tetradymite (Bi2Te2S), +4.5% [1-100]/[0001] shear strain by BEEF-vdW → computed band gap 0.55 eV [experiment: unstrained Bi2Te2S (R-3m): band gap 0.22 eV (polycrystal, from the Seebeck coefficient against temperature)]
hexagonal MnAl5 (P-62m) by PBEsol+SOC → computed band gap 0.00 eV
orthorhombic Rh5Sn3 (Cmmm), -3.6% (001) biaxial strain by WC → computed band gap 0.00 eV
coesite (SiO2) (C2/c), -2% biaxial strain in the (100) plane by evGW0@r2SCAN → computed band gap 9.34 eV [experiment: unstrained SiO2 (phase not stated): band gap 9.1 eV (298 K)]
monoclinic C16H8F2N2Se2 (P21/c) by rVV10 → computed band gap 0.00 eV
monoclinic NbPt2Se4Te2 (Cm) by HSE06 → computed band gap 0.00 eV
triclinic C34H20F4O2 (P-1) by r2SCAN+rVV10 → computed band gap 1.17 eV
andalusite (Al2SiO5), under an applied pressure of 16 GPa by LAK → computed band gap 5.86 eV [experiment: Al2SiO5 (andalusite, Pnnm) at ambient pressure: band gap 9.2 eV (300 K, normal-incidence specular reflectance)]